First-principles data

formula; space group; case; experiment; functional; remark; result
NaBi2; Fd-3m; -; -; PET-OMAD-S (machine-learned potential); -; "GH 8.12 GPa; E_Hill 22.58 GPa; elastic tensor component C11 39.50 GPa; elastic tensor component C12 31.28 GPa; elastic tensor component C44 12.79 GPa; ν (Hill average) 0.389"
wurtzite GaN; -; +1% uniaxial strain along [11-20]; unstrained GaN (P63mc): volume = 11.52 Å³/atom (diffraction); GGA-PBE; -; V/N 11.8 Å^3/atom
MoVN2; P4/mmm; on the lattice of ZrVN2; -; GGA-PBEsol; doubtful; net magnetization 0.17 μB per atom
Ge7Si5; R3; -; -; r²SCAN; -; reciprocal of the direction-averaged inverse hole effective mass 0.165 mₑ
Pb2ZrNbO6; Fm-3m; -; -; GGA-PBE; -; heat of formation -2.20 eV/atom
wurtzite AlAs; P63mc; -1.2% uniaxial strain along [11-20]; unstrained AlAs (F-43m): smallest direct gap = 2.9 eV (300 K); HSE06@PBE; -; computed smallest valence-to-conduction band gap at the same k-point 2.496 eV
CoNi2Si6; I4/mmm; +2% uniaxial strain along [100]; -; GGA-PBE; -; V/N 13.2 Å^3/atom
Cs2TlBiBr6; Fm-3m; -2.25% biaxial strain in the (001) plane; -; GGA-PBE; -; V/N 42.6 Å^3/atom
CoRu; Cmme; -; -; GGA-PBE; -; heat of formation 0.38 eV/atom
Ge7Si; Amm2; +2.25% shear strain between [001] and [100]; -; GFN1-xTB (tight binding); without LO-TO splitting; top zone-centre optical mode 314 cm-1
Mg6AuSb; Amm2; -; -; GGA-PBEsol; -; computed band gap 0.00 eV
tetragonal WO3; P4/ncc; -; volume = 13.74 Å³/atom (diffraction); GGA-PBE; -; V/N 14.1 Å^3/atom
BaAlSiH; P3m1; +2% biaxial strain in the (10-10) plane; -; GW (G₀W₀@PBE); doubtful: the step to a band edge, which was taken from another method's bands, may not hold here; computed smallest valence-to-conduction band gap at the same k-point 1.505 eV
Pr2SnGe2; P4/mbm; -; -; GGA-PBEsol; -; "unit cell dimension a 7.388 Å; unit cell dimension c 4.338 Å; mass per unit volume 7.655 g/cm3; average nearest-neighbor distance ⟨dNN⟩ 2.797 Å"
C; Fd-3m; -3% biaxial strain in the (001) plane; unstrained C (Fd-3m): smallest direct gap = 7.3 eV (ultraviolet reflectance with Kramers-Kronig analysis); GW (G₀W₀@PBE); -; computed smallest valence-to-conduction band gap at the same k-point 7.269 eV
Mg2CuGe; F-43m; -; -; GGA-PBE; -; V/N 17.6 Å^3/atom
GaS; P6_3mc; -; GaS (P63/mmc): volume = 21.57 Å³/atom (diffraction); PET-OMat-S+D3(BJ) (machine-learned potential); -; V/N 21.4 Å^3/atom
GaAlO3; R3c; -1% uniaxial strain along [1-100]; -; MACE-MPA-0 (machine-learned potential); -; V/N 9.3 Å^3/atom
W2Ta3; Fmmm; -; -; PET-OMAD-S (machine-learned potential); -; heat of formation -0.02 eV/atom
CsCl-type RuTi; -; -; volume = 14.47 Å³/atom (diffraction); optB88-vdW; -; V/N 14.6 Å^3/atom
MgCl2; Pmma; -; -; DFT-LDA; doubtful: it includes the strain energy of another functional's geometry; energy relative to the R-3m phase 149.5 meV atom⁻¹
SnS; P-6m2; -; SnS (herzenbergite, Pnma): density = 5.2 g/cm³ (from X-ray cell); GGA-PBEsol; -; "mass per unit volume 5.389 g/cm3; average nearest-neighbor distance ⟨dNN⟩ 2.879 Å; unit cell dimension a 3.778 Å; unit cell dimension c 3.759 Å; avg. NN distance at the Sn site (6 neighbors) 2.879 Å"
MgZnO2; Pmmn; -2% biaxial strain in the (010) plane; -; GGA-PBEsol; without LO-TO splitting; top zone-centre optical mode 561 cm-1
Pt2SSe3; -; isolated sheet, +1% biaxial strain in its plane; -; PET-OMAD-S (machine-learned potential); -; "total energy per atom referenced to zero strain 1.852 meV atom⁻¹; mean in-plane 2D stress (positive = tensile) 0.753 N/m"
La2ZnTiO6; R-3; -; -; DFT-LDA; doubtful; reciprocal of the direction-averaged inverse hole effective mass 0.893 mₑ
Ga2TeSe; R3m; -; GaTe0.5Se0.5 (alloy, monoclinic, C2/m): band gap = 1.8 eV (nanostructure, photoluminescence); GW (G₀W₀@PBE); -; computed smallest valence-to-conduction band gap at the same k-point 0.800 eV
SnSi4Ge5; I-4; +1% uniaxial strain along [001], other dimensions held; -; r²SCAN; -; "reciprocal of the direction-averaged inverse hole effective mass 0.141 mₑ; total energy per atom referenced to zero strain 0.837 meV atom⁻¹; applied uniaxial stress (σ > 0 for tension) 1.340 GPa"
As4Se3S3; -; isolated sheet, +4% uniaxial strain along a shortest lattice vector; -; GLLB-SC; -; reciprocal of the direction-averaged inverse hole effective mass 0.662 mₑ
Ag2HgSiO4; Pc; -; -; SevenNet-l3i5 (machine-learned potential); -; "GH 11.12 GPa; E_Hill 31.80 GPa"
Sb2SeTe2; -; isolated sheet, +0.5% biaxial strain in its plane; -; GGA-PBE; -; lowest optical phonon frequency at Γ (imaginary shown as negative) 45.65 cm-1
matlockite-type SrFCl; P4/nmm; -2.4% biaxial strain in the (001) plane; "unstrained SrFCl (tetragonal, P4/nmm): refractive index = 1.627 (at 589 nm, along c); unstrained SrFCl (P4/nmm): electronic permittivity = 2.71 (in the basal plane)"; GGA-PBEsol; -; "lowest optical phonon frequency at Γ (imaginary shown as negative) 105.0 cm-1; average electronic part of the relative permittivity 3.024; mean long-wavelength refractive index 1.739; extraordinary minus ordinary refractive index -0.022"
BaCaMg4As4; P2/m; -; -; GGA-PBEsol; doubtful; εs 16.7